Calculated properties

## hexagonal NiCl<sub>2</sub> (space group P6<sub>3</sub>mc), Sb at the Ni position (Sb<sub>Ni</sub>), site fraction 1/18
MN15 results
calculated widest gap near the Fermi level: 2.106 eV
net spin moment of the cell: 33 μB
largest spin moment on one atom: 1.577 μB
measured: undoped NiCl2 (R-3m): band gap = 4.7 eV

## Ag2CdGeS4 (space group Pmn21), Cl substituting for S (site 1 of 3), 1 in 16
DFT-HSE06 results
remark: doubtful
calculated widest gap near the Fermi level: 0.989 eV
measured: undoped Ag2CdGeS4 (Pna21): band gap = 2.32 eV (UV/vis/NIR diffuse reflectance)